First-principles data

- BaPdO3 in P63mc: GW (G0W0 from r2SCAN) computed band gap 3.26 eV
- AuAgCl6 in P312, +2.25% shear deformation between [0001] and [1-100]: PBE0 computed band gap 1.48 eV
- Hf2S (dihafnium sulfide) in P63/mmc, (10-10) plane strained biaxially by -1.2%: DFT (LDA) computed band gap 0.00 eV
- defect chalcopyrite cadmium aluminum selenide in I-4: DD-r2SCANH computed band gap 3.67 eV; vs experiment: band gap 2.95 eV (single crystal, 295 K, transmittance and reflectance)
- Cs2AgTaSe4 in Fddd, -1% [010] uniaxial strain: DFT-r2SCAN computed band gap 2.46 eV
- W3TiC4 in Cmmm: DFT-r2SCAN computed band gap 0.00 eV
- NaTlS in P4/nmm: DFT (LDA) computed band gap 1.02 eV
- ZrNbMoIr in F-43m: TM computed band gap 0.00 eV
- TiRuAuSn in I-4m2: LAK computed band gap 0.00 eV
- MgCd2HgSeTe3 in Cm: DFT-r2SCAN computed band gap 0.85 eV
- PtNi4Al5 in P4/mmm: DFT-HSE06 computed band gap 0.00 eV
- Al4P3As in P-4m2, (001) plane strained biaxially by +2%: DFT (LDA) computed band gap 1.23 eV
- Ti3Co in Immm, +4.5% shear deformation between [100] and [001]: DFT-HSE06 computed band gap 0.00 eV; vs experiment: unstrained Ti3Co (phase not stated): band gap 0 eV (a metal, no gap)
- Ge3Si in P-6m2: DFT-HSE06 computed band gap 0.79 eV
- Sc4Ta4Sn3Ge in I4mm: WC computed band gap 0.00 eV
- MgCuCd2Se4 in I-42m: HISS computed band gap 0.00 eV